DFT results

PET-OMat-S (machine-learned potential) predicts that Ba₂PbSb₂ (Cmc2₁) has a cell volume per atom of 40.7 Å³/atom.
r2SCAN gives CsLiCdF₄ (P4/mmm) (on the lattice of CsLiCoF4) an electron band mass of 0.57 m₀.
LDA gives Hf₃VCN₃ (I4mm) (remark: doubtful) a calculated band-gap energy of 0.00 eV.
LDA gives NiSi (Pnma) (on the lattice of TiSi) a DOS within ~0.4 eV of EF of 0.571 states/eV per atom.
MACE-MPA-0 (machine-learned potential) gives CoPtNi (Imm2) (+1% biaxial strain in the (001) plane) a cell volume per atom of 12.9 Å³/atom.
PW91 gives Sr₂HfTiO₆ (I4/m) (remark: doubtful) an electron band mass of 0.79 m₀.
r2SCAN predicts that tetragonal BaO₂ has a directional harmonic mean hole mass ⟨1/mh*⟩⁻¹ of 2.872 m₀.
PBE gives CdZnSi₂O₆ (R3) (remark: doubtful) a directional harmonic mean hole mass ⟨1/mh*⟩⁻¹ of 2.149 m₀.
PBE gives ZnSO4 (I-4) a theoretical density of 2.805 g cm⁻³, an average distance from each atom to its closest neighbor of 1.569 angstrom, a lattice parameter a of 5.021 angstrom, a lattice constant c of 7.583 angstrom and an average of the 4 shortest interatomic distances from the Zn site of 1.967 angstrom. In experiments on ZnSO4 (zinkosite, Pnma), the density is 3.883 g/cm³ (298 K).
PBEsol gives SnSi₂O₆ (C2) a lowest optical phonon frequency at Γ (imaginary shown as negative) of 111.7 1/cm, an average ε∞ of 2.827 and a n_avg (long-wavelength limit, mean over directions) of 1.681.
mBJ gives ordered Ge₀.₇₅Si₀.₂₅ (Cm) (+3% biaxial strain in the (001) plane) a calculated lowest direct band-gap energy E_dir of 0.807 eV.
PBEsol predicts that Li₃Cu₄NbO₈ (C2/m) (+2.4% uniaxial strain along [001], other dimensions held) has a calculated band-gap energy of 0.00 eV.
PBEsol predicts that cubic TiS₂ (Fd3̄m) has a lattice parameter a of 9.616 angstrom, a theoretical density of 3.346 g cm⁻³, an average distance from each atom to its closest neighbor of 2.407 angstrom, a minimum first-shell coordination distance d_min of Ti of 2.407 angstrom and a distance from titanium to the furthest atom in its first coordination sphere of 2.407 angstrom. Experimentally, TiS2 (P-3m1) has a density of 3.28 g/cm³.
PBEsol predicts that ferroelectric LiTaO₃ (R3c) has a cell volume per atom of 10.5 Å³/atom. Experiment gives LiTaO3 (R3c) a volume of 10.57 Å³/atom (293 K, diffraction).
LAK gives L11 NiCu (R3̄m) a mean Fermi velocity ⟨vF⟩ of 4.855 10⁵ m/s and a largest local spin magnetic moment μ_spin of 0.680 Bohr magnetons.
SevenNet-l3i5 (machine-learned potential) gives ScAlSi₂O₇ (C2) (+0.75% biaxial strain in the (100) plane) a cell volume per atom of 10.8 Å³/atom.
PBEsol predicts that In5GaPAs5 (P3m1) has a lattice parameter a of 4.233 angstrom, a lattice constant c of 20.77 angstrom, a theoretical density of 5.407 g cm⁻³, an average distance from each atom to its closest neighbor of 2.567 angstrom, a minimum first-shell coordination distance d_min of P of 2.544 angstrom and a distance from phosphorus to the furthest atom in its first coordination sphere of 2.576 angstrom.
PBE predicts that AuIn₂ (Fm3̄m) has a cell volume per atom of 25.1 Å³/atom. Experimentally, it has a volume of 22.91 Å³/atom (diffraction).
PBEsol gives Cu₂PbGeS₄ (I4̄) (-1.2% biaxial strain in the (001) plane) (remark: without LO-TO splitting) a highest optical phonon frequency at Γ of 346 1/cm.
MACE-MPA-0 (machine-learned potential) predicts that GaInPSb (Pmm2) has a Debye temperature from elastic wave velocities of 239.0 K.
PBE predicts that CoCrGe₂ (P2₁) (-1% uniaxial strain along [001]) has a distance from cobalt to the furthest atom in its first coordination sphere of 2.981 angstrom and an average transverse strain of 0.310 %.
PET-OMat-S (machine-learned potential) predicts that rutile VO₂ (P4₂/mnm) (remark: doubtful: it relaxed to a cell whose proportions differ from the given one's by over 8%) has a cell volume per atom of 10.3 Å³/atom. When it is measured, the volume is 9.77 Å³/atom (diffraction).
EAM (force field) gives L10 NiFe (P4/mmm) (+3% uniaxial strain along [001]) a lowest optical phonon frequency at Γ (imaginary shown as negative) of 184.9 1/cm.
SCAN gives RhTe₂ (Pnnm) a calculated band-gap energy of 0.00 eV. When RhTe2 (phase not stated) is measured, the band gap is 0 eV (a metal, no gap).